{"formula": "Zr3O", "sg": "P6322", "case": "at 15 GPa", "xc": "TM", "average DOS within approximately ±0.2 eV of the Fermi level [states/eV per atom]": 0.597}
{"formula": "PuRh3", "sg": "Pm-3m", "case": "ε_biax = +3% in the (110) plane, all other strains zero", "xc": "LAK", "average DOS within approximately ±0.2 eV of the Fermi level [states/eV per atom]": 4.447, "mean carrier speed at the Fermi energy [10⁵ m/s]": 1.003}
{"formula": "CoAl3", "sg": "P63/mmc", "xc": "r2SCAN", "average DOS within approximately ±0.2 eV of the Fermi level [states/eV per atom]": 0.175}
{"formula": "alpha-Fe2O3", "case": "at a pressure of 10 GPa", "xc": "vdW-DF-cx", "remark": "doubtful: the result may owe much to the strain of another method's geometry", "average DOS within approximately ±0.2 eV of the Fermi level [states/eV per atom]": 0.809, "degree of spin polarisation around EF [%]": -99.66, "largest local magnetic moment (spin contribution) [Bohr magnetons]": 0.944, "measured": "Fe2O3 (R-3c) at ambient pressure: ordered moment 4.22 μB (powder, for Fe, neutron diffraction)"}
{"formula": "Dy2IrRu3Si4", "sg": "C222", "xc": "PBEsol", "average DOS within approximately ±0.2 eV of the Fermi level [states/eV per atom]": 1.458, "degree of spin polarisation around EF [%]": -69.29, "largest local magnetic moment (spin contribution) [Bohr magnetons]": 4.659}
{"formula": "CsCoO2", "sg": "Fd-3m", "xc": "LDA", "average DOS within approximately ±0.2 eV of the Fermi level [states/eV per atom]": 0.620, "degree of spin polarisation around EF [%]": -63.97, "largest local magnetic moment (spin contribution) [Bohr magnetons]": 1.311, "measured": "CsCoO2 (Cmce): ordered moment 2.628 μB (for Co, 300 K, neutron powder diffraction)"}
{"formula": "β-MoGe2", "sg": "I4/mmm", "case": "ε_biax = +2.4% in the (100) plane, all other strains zero", "xc": "HSE06", "average DOS within approximately ±0.2 eV of the Fermi level [states/eV per atom]": 0.094}
{"formula": "Ag2CuAl3", "sg": "P3m1", "xc": "PBEsol", "average DOS within approximately ±0.2 eV of the Fermi level [states/eV per atom]": 0.298}
{"formula": "VMnFeZn", "sg": "F-43m", "xc": "PBEsol", "remark": "doubtful", "average DOS within approximately ±0.2 eV of the Fermi level [states/eV per atom]": 0.863, "mean carrier speed at the Fermi energy [10⁵ m/s]": 1.821, "degree of spin polarisation around EF [%]": -84.24, "polycrystalline shear modulus in the Voigt-Reuss-Hill approximation [GPa]": 79.67, "Hill-averaged Young's modulus [GPa]": 211.2, "C11 [GPa]": 256.3}
{"formula": "TiTa5Ge3", "sg": "R3", "case": "ε_biax = +1.6% in the (0001) plane, all other strains zero", "xc": "HISS", "average DOS within approximately ±0.2 eV of the Fermi level [states/eV per atom]": 0.325, "strain-induced change in total energy [meV atom⁻¹]": 9.159, "average in-plane normal stress (+ tensile, − compressive) [GPa]": 5.018}
{"formula": "Ti2TaAl", "sg": "P4/mmm", "xc": "r2SCAN+SOC", "average DOS within approximately ±0.2 eV of the Fermi level [states/eV per atom]": 0.992, "mean carrier speed at the Fermi energy [10⁵ m/s]": 3.382}
{"formula": "PrAgAl3", "sg": "I4mm", "xc": "TM", "remark": "doubtful: the cell isn't fully relaxed", "average DOS within approximately ±0.2 eV of the Fermi level [states/eV per atom]": 1.532, "degree of spin polarisation around EF [%]": 77.03, "largest local magnetic moment (spin contribution) [Bohr magnetons]": 2.078}
{"formula": "TiNbGe2Si2", "sg": "C2", "case": "[010] axis strained uniaxially by -1.6%", "xc": "r2SCAN", "average DOS within approximately ±0.2 eV of the Fermi level [states/eV per atom]": 0.263, "strain-induced change in total energy [meV atom⁻¹]": 3.482, "axial stress under uniaxial loading (tensile positive) [GPa]": -4.489}
{"formula": "VHf2TaSi4", "sg": "Pmmm", "case": "at a pressure of 12 GPa", "xc": "LDA", "average DOS within approximately ±0.2 eV of the Fermi level [states/eV per atom]": 0.473}
{"formula": "RuCo7", "sg": "P-6m2", "xc": "BEEF-vdW", "average DOS within approximately ±0.2 eV of the Fermi level [states/eV per atom]": 1.227, "degree of spin polarisation around EF [%]": -19.86, "largest local magnetic moment (spin contribution) [Bohr magnetons]": 1.792}
{"formula": "ScTi2N3", "sg": "P-3m1", "xc": "r2SCAN+SOC", "average DOS within approximately ±0.2 eV of the Fermi level [states/eV per atom]": 0.320}
{"formula": "LaIr2SnSi", "sg": "I4mm", "case": "on the lattice of LaIr2GeSi", "xc": "rMS-RPBEl", "average DOS within approximately ±0.2 eV of the Fermi level [states/eV per atom]": 0.367}
{"formula": "Ca2Au5Al2", "sg": "P4/mmm", "case": "-1% biaxial strain in the (100) plane", "xc": "SG4", "remark": "doubtful", "average DOS within approximately ±0.2 eV of the Fermi level [states/eV per atom]": 0.411}
{"formula": "ZrRu2Sn", "sg": "Fm-3m", "xc": "optB86b-vdW", "average DOS within approximately ±0.2 eV of the Fermi level [states/eV per atom]": 0.118, "polycrystalline shear modulus in the Voigt-Reuss-Hill approximation [GPa]": 106.3, "Hill-averaged Young's modulus [GPa]": 272.1, "C11 [GPa]": 349.2, "C12 [GPa]": 134.6, "C44 [GPa]": 105.6}
{"formula": "Cs2KNiF6", "sg": "Fm-3m", "xc": "PBEsol", "average DOS within approximately ±0.2 eV of the Fermi level [states/eV per atom]": 0.534, "degree of spin polarisation around EF [%]": 100, "largest local magnetic moment (spin contribution) [Bohr magnetons]": 0.768}
{"formula": "TiCrIrZn", "sg": "F-43m", "case": "-3% axial strain along [001] at fixed cross-section", "xc": "rSCAN", "average DOS within approximately ±0.2 eV of the Fermi level [states/eV per atom]": 0.119, "degree of spin polarisation around EF [%]": 12.93, "largest local magnetic moment (spin contribution) [Bohr magnetons]": 2.904}
{"formula": "Mn2Fe3Pt5", "sg": "P4/mmm", "case": "on the lattice of Mn2Fe3Ni5", "xc": "PBEsol", "remark": "doubtful", "average DOS within approximately ±0.2 eV of the Fermi level [states/eV per atom]": 1.097, "degree of spin polarisation around EF [%]": -7.52, "polycrystalline shear modulus in the Voigt-Reuss-Hill approximation [GPa]": 284.5, "Hill-averaged Young's modulus [GPa]": 723.3, "C11 [GPa]": 1189, "C12 [GPa]": 170.6}
{"formula": "Ag2S", "sg": "C2/m", "case": "on the lattice of In2S", "xc": "BEEF-vdW", "average DOS within approximately ±0.2 eV of the Fermi level [states/eV per atom]": 0.151}
{"formula": "MoTiSnS6", "sg": "P3m1", "xc": "HSE06", "average DOS within approximately ±0.2 eV of the Fermi level [states/eV per atom]": 0.107}